DFT results

Crystal & Space group & System & Method & Result & expt. \\
\hline
Fr2NaInF6 & Fm-3m & (110) surface, 6.4 Å film & HSE06 & calculated Eg^dir 6.798 eV & - \\
H1 I1 Te1 Zr1 & R3m & - & HSE06+D3(BJ) & calculated Eg^dir 2.393 eV; hole conductivity effective mass (directional harmonic mean) 0.602 m_e & - \\
Be1 Cd3 S2 Te2 & R3m & (11-20) facet, film thickness 10.5 Å & HSE12 & calculated Eg^dir 2.419 eV & - \\
wurtzite lithium bromide & - & (10-10) facet, film thickness 14.3 Å & PBEsol & calculated Eg^dir 4.860 eV & bulk LiBr (NaCl structure, Fm-3m): band gap = 7.6 eV \\
WMoS3Se & C2/m & - & LDA & calculated Eg^dir 1.496 eV & - \\
As1 Fe1 Te1 & P21/c & - & HSEsol & calculated Eg^dir 1.630 eV & - \\
indium tantalate & C2/m & (001) facet, film thickness 13.2 Å & HSE06 & calculated Eg^dir 4.448 eV & - \\
F2 Ra2 Te1 & I4/mmm & (100) facet, film thickness 4.4 Å & HSE06 & calculated Eg^dir 2.295 eV & - \\
silica & P21/c & (001) facet, film thickness 12.3 Å & HSE06 & calculated Eg^dir 7.630 eV & bulk SiO2 (P42/mnm): optical gap = 8.75 eV (single crystal, 290 K, optical absorption threshold) \\
Al1 Ga1 Te3 & Cc & (010) facet, film thickness 6.3 Å & LDA & calculated Eg^dir 0.749 eV & - \\
zinc oxide & Pbca & (010) facet, film thickness 9.6 Å & HSE06 & calculated Eg^dir 2.904 eV & bulk ZnO (P63mc): band gap = 3.44 eV (0 K) \\
Br5 P1 Rb2 & I4mm & (100) facet, film thickness 15.4 Å & r2SCAN & calculated Eg^dir 2.804 eV & - \\
Cl1 Na1 O2 & C2/c & (010) facet, film thickness 12.9 Å & HISS & calculated Eg^dir 5.264 eV & - \\
SrTe & P63/mmc & (10-10) surface, 11.9 Å film & HISS+SOC & calculated Eg^dir 2.686 eV & bulk SrTe (Fm-3m): smallest direct gap = 3.6 eV (optical spectroscopy) \\
Ge2Si5 & C2/m & (100) surface, 15.7 Å film, hydrogen-capped & HISS & calculated Eg^dir 1.773 eV & - \\
As2 Ga1 In5 Sb4 & C2 & (100) facet, film thickness 20.1 Å & HISS & calculated Eg^dir 0.776 eV & - \\